ordered In0.6Al0.4As in R3m, #160
functional: r²SCAN
remark: without LO-TO splitting
ω_max(Γ): 367 1/cm

zinc-blende Si0.5Ge0.5 in F-43m, #216
functional: MS2
mean atomic volume: 21.4 Å^3/atom

ZnCdSn2P3As in P1, +2% biaxial strain in the (001) plane, other dimensions held
functional: r²SCAN
strain energy: 8.643 meV atom⁻¹
average of the two in-plane principal stresses (tension taken as positive): 2.678 GPa

Ni4BP in P4/mmm
functional: GGA-PBEsol
elastic stiffness c33: 308.6 GPa
elastic stiffness c44: 59.01 GPa
direction-averaged Drude plasma frequency: 5.960 eV
Drude plasma frequency for light polarized in the basal plane: 5.353 eV
c-axis Drude plasma frequency: 7.018 eV
product of resistivity and electron mean free path, averaged over directions: 8.084 10⁻¹⁶ Ω m²

ordered Fe3Sn0.5Ge0.5 in P4/mmm, #123
functional: HSE06
E_form: -0.05 eV/atom

V5Pt in C2/m, #12
functional: GGA-PBEsol
E_form: -0.30 eV/atom

nickel trialuminide in C2/m, #12, +1% uniaxial strain parallel to [100]
functional: GGA-PBEsol
average DOS within approximately ±0.2 eV of the Fermi level: 0.474 states/eV per atom
mean carrier speed at the Fermi energy: 6.687 10⁵ m/s
strain energy: 0.096 meV atom⁻¹
applied uniaxial stress (σ > 0 for tension): 0.417 GPa

Sc2S in P-3m1, #164
functional: TM
mean atomic volume: 20.5 Å^3/atom

TiPt2Cu in I4/mmm
functional: EAM (force field)
arithmetic mean of the Voigt and Reuss shear moduli: 58.82 GPa
Young's modulus E in the Hill approximation: 161.2 GPa
elastic stiffness c11: 245.0 GPa
elastic stiffness c12: 184.5 GPa
elastic stiffness c13: 186.4 GPa
elastic stiffness c33: 264.7 GPa

Mg3STe2 in P-3m1, #164
functional: GGA-PBEsol
electron effective mass: 0.25 m₀

Cd3ZnTe4 in R3m
functional: LMBJ
calculated minimum vertical band gap: 1.747 eV

MgRhAgGa in F-43m, #216
functional: r²SCAN
mean atomic volume: 15.2 Å^3/atom

PdAg2Br6 in P-31m
functional: GGA-PBEsol
incompressibility: 54 GPa

CsMgZnBO3Br2 in R3
functional: HSE06
remark: without LO-TO splitting
ω_max(Γ): 1272 1/cm

Sc2AlO in P63/mmc
functional: r²SCAN+rVV10
E_form: -1.83 eV/atom

PbZn3S2Se2 in Cmm2, #35
functional: r²SCAN
electron effective mass: 0.30 m₀

Li2BaMg2Ge2 in R-3m, #166
functional: GGA-PBEsol
remark: doubtful
phonon-limited in-plane resistivity ρ_ab at 300 K: 70.43 micro-ohm cm
c-axis resistivity due to electron-phonon scattering at 300 K: 74.67 micro-ohm cm
λ_e-ph: 0.153
electron mean free path at 300 K: 12.09 nm

BaAu2SnO2Se2 in C2, #5
functional: BEEF-vdW
electron effective mass: 0.52 m₀

Cd6S5Se in P31m, #157
functional: optB88-vdW
remark: doubtful: it includes the strain energy of another functional's geometry
E_form: -0.73 eV/atom

Cs2RuO2Cl4 in I4/mmm
functional: MACE-MPA-0 (machine-learned potential)
lowest zone-centre optic mode frequency (negative when imaginary): 31.72 1/cm

Ti2GaP in R-3m, #166
functional: GGA-PBEsol
calculated bandgap: 0.00 eV

RbLiZrF6 in P312, #149
functional: PET-MAD-S 1.6 (machine-learned potential)
incompressibility: 28 GPa

MgY2Zn in Fm-3m
functional: WC
mean atomic volume: 23.6 Å^3/atom

disodium hexafluorozirconate in P-62m, #189
functional: GGA-PBEsol
low-frequency dielectric constant: 10.4

CaRuO4 in I4_1/a, #88, ε_biax = -0.5% in the (001) plane
functional: r²SCAN+rVV10
calculated minimum vertical band gap: 0.858 eV

Mg2TaN3 in C2/m
functional: GGA-PBEsol
incompressibility: 194 GPa

Na2Tl2Se5S in Cm, #8
functional: GGA-PBEsol
m_h* (harmonic average over directions): 0.540 m₀
arithmetic mean of the Voigt and Reuss shear moduli: 10.20 GPa
Young's modulus E in the Hill approximation: 25.85 GPa
maximum phonon frequency at Γ (simulation cell): 300.6 1/cm
formation energy referenced to the Cm phases of NaTlS3 and NaTlSe3: 20.12 meV atom⁻¹
Poisson's ratio from the Hill-averaged bulk and shear moduli: 0.267

rock-salt indium(III) nitride, -3% uniaxial strain parallel to [110]
functional: HSE06
remark: without LO-TO splitting
ω_max(Γ): 333 1/cm
measured: InN (F-43m): highest zone-centre phonon = 457 cm⁻¹ (film, Raman scattering)

Ca2AgAu5Ga4 in Immm, #71
functional: PET-MAD-S 1.6 (machine-learned potential)
E_form: -0.46 eV/atom

LiBa2TiO6 in Fm-3m, #225, lattice fixed to that of LiBa2RuO6
functional: WC
remark: doubtful: a missing or small moment may come from starting with too little spin, or none
average DOS within approximately ±0.2 eV of the Fermi level: 1.291 states/eV per atom
largest local magnetic moment (spin contribution): 0.000 μB

Ag3Zn2Al in Cmmm, #65
functional: HSE03
calculated bandgap: 0.00 eV

LuNbS4 in C2/c, #15
functional: SevenNet-0 (machine-learned potential)
lowest zone-centre optic mode frequency (negative when imaginary): 58.14 1/cm